Crystal	Space group	Method	Remark	V/N [A^3/atom]	lab value
ordered Ge0.5Si0.5O2	C2221, no. 20	PBEsol	-	15	-
LiPd6Cd	P4/mmm	PET-OMat-S (machine-learned potential)	-	16	-
ordered YSc0.5In0.5N2	C2/m, no. 12	PBEsol	-	13	-
Ga5InTe6	Cm, no. 8	SevenNet-0+D3(BJ) (machine-learned potential)	-	30	-
Ti2Co2SbAs	P-4m2	r2SCAN+rVV10	-	15	-
ordered Sc0.5Ga0.25Al0.25N	Pm, no. 6	PBE	-	13	-
B6Ca	Pm-3m, no. 221	PET-OMat-S+D3(BJ) (machine-learned potential)	-	10	volume 10.17 Å³/atom (diffraction)
AlCu	C2/m, no. 12	EAM (force field)	doubtful: it relaxed to a cell whose proportions differ from the given one's by over 8%	13	-
Fe2O3	R-3c, no. 167	rigid-ion Morse (force field)	-	10	volume 10.09 Å³/atom (diffraction)
F8Ge2PbSn	P1, no. 1	r2SCAN+rVV10	-	16	-
hieratite (F6K2Si)	-	LDA	-	13	volume 14.47 Å³/atom (diffraction)
Co4Cu5Si3	P-43m, no. 215	MACE-MPA-0 (machine-learned potential)	-	13	-
F6K5Rb	C2/m, no. 12	PBEsol	-	19	-
CuO	P42/mmc, no. 131	PBEsol	-	11	CuO (C2/c): volume 10.11 Å³/atom (diffraction)
CsF6KNaSc	Pmmm, no. 47	LDA	-	15	-
CaCd2O4Zn	P-42m, no. 111	PBE	-	16	-
Li4Fe4S4Te3Se	P3m1	LDA	-	18	-
InBi	F-43m	WC	-	39	InBi (P4/nmm): volume 29.88 Å³/atom (diffraction)
Ge2Ru2Th	I4/mmm, no. 139	PBEsol	-	18	-
ordered Cd0.75Zn0.25Se	Amm2, no. 38	AM05	-	27	-
ZnTe	F-43m	PBE	-	29	volume 28.22 Å³/atom (diffraction)
monoclinic GaInO3	C2/m, no. 12	PBEsol	-	12	GaInO3 (P63/mmc): volume 11.42 Å³/atom (diffraction)
As2BaCoMn	I-4m2, no. 119	SevenNet-l3i5 (machine-learned potential)	-	21	-
Ga2O3	R-3, no. 148	r2SCAN+D4	-	10	Ga2O3 (C2/m): volume 10.44 Å³/atom (273 K, diffraction)